compound, space group, case, functional, remark, result, experiment
Pd2Ag3LiH4, Amm2, -1% [100] uniaxial strain, DFT (PBE), -, volume 11.4 Å³ per atom, -
fcc rhodium metal, -, -, PW91, -, bulk modulus 256 GPa, "bulk modulus 264 GPa (fcc, ultrasound)"
RuHfCa2O6, C2/m, -, HSEsol, -, largest spin moment on one atom 1.218 μB, -
WMoS2Se2, -, "sheet, +1.6% biaxial strain in its plane", Stillinger-Weber (force field), -, "energy relative to the unstrained cell 6.477 meV/atom; mean in-plane stress, positive in tension 2.095 N/m", -
lithium vanadium disulfide, C2/m, -, DFT (PBEsol), -, density 3.503 g/cm³; mean distance to the nearest neighbour 2.411 Å; lattice constant a 5.744 Å; lattice constant b 3.294 Å; lattice constant c 6.114 Å; β of the conventional cell 90.07 °, -
rock-salt zirconium mononitride, -, -, DFT (LDA), -, elastic constant C44 125.4 GPa; Poisson's ratio (Hill average) 0.257; longitudinal speed of sound in a polycrystal 8.206 km/s; transverse speed of sound in a polycrystal 4.691 km/s; elastic Debye temperature 684.0 K, "C44 138 GPa (295 K, neutron scattering), Poisson's ratio 0.25, Debye temperature 515 K (B1, calorimetric, computed per mole of metal atoms, not per mole of all atoms, low-temperature specific heat)"
VOCl, Pmmn, "+2.25% biaxial strain in the (001) plane, other dimensions held", HSE06+D3(BJ), -, largest spin moment on one atom 1.554 μB, "unstrained VOCl (orthorhombic, Pmmn): ordered moment 1.48 μB (for V, 4 K)"
PbCoH3, Cmcm, -, rVV10, -, energy of formation 0.24 eV per atom, -
Al2PAs, P3m1, -1.6% uniaxial strain along [0001], DFT (PBEsol), -, mean transverse strain 0.344 %, -
GaAlAs2, Pmn2_1, -, DFT (LDA), -, volume 22.3 Å³ per atom, -
AlBNP, P-6m2, -, r²SCAN+D3(BJ), without LO-TO splitting, top optical phonon 1036 cm⁻¹, -
MoWN2, P-3m1, -, DFT (LDA), -, density of states within about 0.2 eV of the Fermi level 0.447 states/eV per atom; mean Fermi velocity 7.308 10⁵ m/s, -
tungsten mononitride, P6_3mc, -, PET-OMat-S (machine-learned potential), -, volume 11.9 Å³ per atom, WN (P-6m2): volume 10.23 Å³/atom (diffraction)
GaInS2, P-3m1, -, GW (G₀W₀@PBE), -, calculated smallest direct gap 1.927 eV, -
InGaO3, Cm, -, MACE-MPA-0 (machine-learned potential), -, volume 12.5 Å³ per atom, InGaO3 (P63/mmc): volume 11.42 Å³/atom (diffraction)
cobalt monogermanide, P6_3/mmc, -, PET-OMat-S (machine-learned potential), -, bulk modulus 154 GPa, -
L21 SnMnNi2, -, ε_biax = -1.6% in the (111) plane, BLYP, -, density of states within about 0.2 eV of the Fermi level 0.648 states/eV per atom; mean Fermi velocity 4.367 10⁵ m/s; spin polarisation near the Fermi level -30.08 %; largest spin moment on one atom 3.502 μB, -
Al2YLaO6, P4/mmm, -, DFT (PBE), -, energy of formation -3.21 eV per atom, -
Al2LuLaO6, R32, -, DFT (PBEsol), -, volume 10.5 Å³ per atom, -
NbCrSe4, Cmmm, -, DFT (PBEsol), -, density of states within about 0.2 eV of the Fermi level 0.534 states/eV per atom; spin polarisation near the Fermi level 28.95 %, -
tellurium diiodide, P4_2/mnm, -, rev-vdW-DF2, -, volume 47.2 Å³ per atom, -
InNiPdSn, P3m1, -, revPBE, -, density of states within about 0.2 eV of the Fermi level 0.548 states/eV per atom; mean Fermi velocity 5.382 10⁵ m/s, -
YTaO4, P-4m2, at 2.5 GPa, DFT (PBEsol), -, volume 11.1 Å³ per atom, YTaO4 (P2/c) at ambient pressure: volume 12.21 Å³/atom (diffraction)
strontiofluorite (strontium fluoride), -, -, PBE+D3, without LO-TO splitting, top optical phonon 278 cm⁻¹, "highest zone-centre phonon 383 cm⁻¹ (fluorite, 300 K)"
Zn2AgCo, P4/mmm, ε_biax = -0.5% in the (001) plane, DFT (PBE), without LO-TO splitting, top optical phonon 228 cm⁻¹, -
In3AlSb4, P-43m, -, DFT (r2SCAN), -, energy of formation -0.24 eV per atom, -
NbCrC, P3m1, on the lattice of NbVC, DFT (PBE), -, mean distance to the nearest neighbour 2.066 Å; mean distance from the Cr site to its 3 nearest neighbours 2.000 Å, -
Cu2Mg, I4/mmm, -, DFT (PBE), -, density of states within about 0.2 eV of the Fermi level 0.315 states/eV per atom; mean Fermi velocity 10.52 10⁵ m/s, -
MoW2S6O3, Cmmm, pressurized to 3 GPa, DFT (PBEsol), -, density of states within about 0.4 eV of the Fermi level 0.301 states/eV per atom, -
Ti3ZrSr4O12, Pmmm, pressurized to 2 GPa, DFT (r2SCAN), -, mean electron mass 0.67 electron masses, -
Na3NbO8, I-42m, -, DFT (r2SCAN), -, mean electron mass 2.47 electron masses, -
EuMnSb2, I4/mmm, -, PW91, not the ground state, net moment 2.62 μB per atom, -